Benchmark for Ga3PO7 (R3m)

Lattice constant a: calculated: DFT (LDA) 7.843 Å; DFT-PBE 8.015 Å; DFT-PBEsol 7.917 Å; DFT-r2SCAN 7.903 Å | expt.: 7.885 Å (trigonal); 7.897 Å (single crystal, 293 K, single-crystal X-ray diffraction)
Volume: calculated: r²SCANh 10.96 Å³/atom; r²SCAN+rVV10 10.96 Å³/atom; PET-OMat-S (machine-learned potential) 11.52 Å³/atom; AM05 11.16 Å³/atom; GFN1-xTB (tight binding) 11.84 Å³/atom; r²SCAN+D4 10.96 Å³/atom; DFT-PBEsol 11.11 Å³/atom; DFT (LDA) 10.9 Å³/atom; DFT-HSE06 11.09 Å³/atom; DFT-PBE 11.51 Å³/atom; PET-OMAD-S (machine-learned potential) 11.15 Å³/atom; SevenNet-0 (machine-learned potential) 11.49 Å³/atom; BEEF-vdW 11.56 Å³/atom; DFT-r2SCAN 11.05 Å³/atom | expt.: 11.06 Å³/atom (293 K, diffraction)
Density: calculated: DFT-PBEsol 4.782 g/cm³; DFT (LDA) 4.914 g/cm³; DFT-r2SCAN 4.81 g/cm³; DFT-HSE06 4.79 g/cm³; r²SCAN+rVV10 4.85 g/cm³; DFT-PBE 4.62 g/cm³; r²SCANh 4.85 g/cm³ | expt.: 4.843 g/cm³ (trigonal, calculated from X-ray cell)